DFT results

| compound | space group | case | experiment | theory | remark | result |
|---|---|---|---|---|---|---|
| As8Te3 | R-3m | - | - | r2SCAN+D4 | - | bulk modulus B0 38 GPa |
| Al2GeTe | Pmc21 | - | - | r2SCAN+rVV10 | - | cell volume per atom 26.5 A^3/atom |
| In2IrO6 | P321 | neutral O vacancy | - | r²SCAN | - | vacancy-induced change in total magnetic moment 0.33 μB |
| Zn2FeCr3O8 | R-3m | - | - | r2SCAN+U | - | formation energy per atom -2.12 eV/atom |
| LaAu2 | Imma | - | - | GGA-PBEsol | - | density 12.84 g/cm^3; energy above the convex hull of competing phases -44 meV per atom; N(EF) 0.80 per eV per atom |
| Pt2CuZn | P4/mmm | - | - | r²SCAN | - | density 15.61 g/cm^3; energy above the convex hull of competing phases 2 meV per atom; E_coh 4.60 eV/atom; N(EF) 0.35 per eV per atom |
| famatinite Cu3SbS4 | I-42m | - | - | GGA-PBEsol | - | magnetization M 0.00 Bohr magnetons per atom |
| ZrGeSb | P4/nmm | - | - | r²SCAN | - | modulus of rigidity (G) 79 GPa; Young's modulus (Y) 189 GPa |
| strontium zirconate (SrZrO3) | Cmcm | - | SrZrO3 (perovskite, Pnma): density 5.458 g/cm³ (from unit-cell volume) | r2SCAN+rVV10 | - | density 5.45 g/cm^3; energy above the convex hull of competing phases 7 meV per atom; E_coh 6.92 eV/atom |
| cubic perovskite barium metasilicate | Pm-3m | - | - | r2SCAN+rVV10 | - | magnetization M 0.00 Bohr magnetons per atom |
| Ti7Se | Fm-3m | - | - | r²SCAN | - | density 5.19 g/cm^3; energy above the convex hull of competing phases 217 meV per atom; E_coh 4.55 eV/atom; N(EF) 1.28 per eV per atom |
| Ba2BiIrO6 | R-3 | - | - | r2SCAN+rVV10 | - | modulus of rigidity (G) 44 GPa; Young's modulus (Y) 119 GPa |
| Zn2SeS(112) slab | P-4m2 | - | - | r2SCAN+rVV10 | - | γ_surf 0.61 J m⁻² |
| MnAl6 | Cmcm | face: (1 1 0) | - | r2SCAN, with faces that a learned potential relaxed and DFT didn't | - | E_f (5 nm NP, from slabs relaxed by MLIP, not DFT) 0.058 eV/atom |
| CaAgZn | C2/m | - | - | r2SCAN+rVV10 | - | cell volume per atom 21.4 A^3/atom |
| Nd3MnBi5 | P63/mcm | - | volume 28.09 Å³/atom (193 K, diffraction) | r2SCAN+rVV10 | - | cell volume per atom 28.7 A^3/atom |
| SnGeO4 | Cmmm | interstitial H | - | derived from HSE06, and from a hydrogen-like model (on r2SCAN's band mass), and from the study of a defect (r2SCAN, against HSE06's band edges) | - | H⁺ formation energy at the hydrogen donor level 1.13 eV |
| SrZn2 | Imma | - | - | r²SCAN | - | bulk modulus B0 40 GPa |
| Zn8Be7AuS16 | P1 | - | - | r²SCAN | the magnetic order is undecided | magnetization M 0.03 Bohr magnetons per atom |
| Pb3Si | P-4m2 | - | - | r2SCAN+rVV10 | - | formation energy per atom 0.39 eV/atom |
| CaIn | I4/mmm | - | - | r²SCAN | - | bulk modulus B0 38 GPa |
| BaSm2O4 | Pnma | - | - | r²SCAN | - | ionisation energy of a hydrogen-like donor 36.01 meV; donor Bohr radius 9.4 angstrom; static dielectric constant for point-charge screening 20.8 |
| CaPt3O6 | Cmmm | - | - | r²SCAN | - | formation energy per atom -1.24 eV/atom |
| Sc6Co5Ru | Immm | - | - | r²SCAN | - | maximum local moment m_max 1.20 μB; saturation magnetization 0.00 T; unsigned degree of spin polarisation at EF 0.00 %; energy of the lowest non-ferromagnetic order relative to the ferromagnetic state -32 meV per magnetic atom |
| Ru16GaSi15 | Fm-3m | (110) surface | - | r²SCAN | - | γ_surf 1.75 J m⁻² |
| Sr2La2O5 | Cmce | - | - | a search for hops corrected in HSE06 (with a learned potential, which alone relaxed some or all structures) | here with no correction for the supercell's size | O vacancy migration barrier along the lowest-energy path (HSE06) 0.69 eV |
| GaAlSb2 | P-4m2 | Vac_Ga⁰ center, Ga-rich | - | r²SCAN | - | formation energy E_f 2.82 eV |
| HgBeS2 | I-42d | - | - | HSE06+D3 | - | formation energy per atom -0.71 eV/atom |
| KYTe2 | R-3m | - | - | HSE | - | calculated minimum direct band gap 3.02 eV |
| B2 YZn(110) slab | Pm-3m | - | - | RPBE | on (110), with the saddle 0.29 eV below the gas | dissociative adsorption barrier of gas-phase H2O (RPBE) 0.00 eV |
| Al5Sb3Te3(110) slab | Pmm2 | - | - | learned potential, on a structure that it relaxed and DFT didn't | - | machine-learning force field (MLFF) adsorption energy ΔE_ads of H at a geometry relaxed only with the MLFF 0.17 eV |
| barium yttrium tantalate (Ba2YTaO6) | I4/m | - | Ba2YTaO6 (Fm-3m): band gap 4.6 eV (powder, diffuse reflectance) | HSE | - | calculated bandgap 5.11 eV |